NaSi2N3 (space group Cmc21) by DFT-HSE06 -> theoretical VBM–CBM gap 5.8 eV
Cs2ThF6 (space group P-3) by DFT-HSE06 -> theoretical VBM–CBM gap 8.3 eV
O7 S1 Si2 (space group C2) by r2SCAN0 -> theoretical VBM–CBM gap 8.8 eV
elpasolite caesium silver indium chloride by an optimally tuned hybrid with spin-orbit coupling -> theoretical VBM–CBM gap 4.0 eV
lead metastannate (space group P6322) by DFT-HSE06 -> theoretical VBM–CBM gap 4.2 eV; vs lab value: PbSnO3 (Fd-3m): band gap 2.8 eV (powder, UV-vis diffuse reflectance)
BaMnN3 (space group Pbcm) by DFT-r2SCAN -> theoretical VBM–CBM gap 0.6 eV
cubic potassium hexabromotellurate(IV) by DFT-HSE06 -> theoretical VBM–CBM gap 2.4 eV; vs lab value: K2TeBr6 (P21/c): optical gap 2.17 eV (optical)
Be1 Li2 O2 (space group Iba2) by DFT-HSE06 -> theoretical VBM–CBM gap 7.9 eV
Ba1 I6 Pb2 (space group P-6m2) by HSE06+D3 -> theoretical VBM–CBM gap 3.0 eV
molybdenum(IV) chloride (space group Immm) by r2SCAN+rVV10 -> theoretical VBM–CBM gap 0.0 eV
K4Ra2PbAs4 (space group P63cm) by DFT-HSE06 -> theoretical VBM–CBM gap 0.8 eV
TlRhF4 (space group C2/c) by DFT-HSE06 -> theoretical VBM–CBM gap 2.6 eV
cadmium hafnate (space group R-3) by DFT-HSE06 -> theoretical VBM–CBM gap 4.6 eV
Eu1 Mg2 Pd1 (space group Cmcm) by DFT-PBE -> theoretical VBM–CBM gap 0.0 eV
Al1 F6 Tl1 (space group R-3) by PBE0 -> theoretical VBM–CBM gap 6.3 eV
Au1 Rb1 S1 (space group Cmcm) by DFT-HSE06 -> theoretical VBM–CBM gap 2.9 eV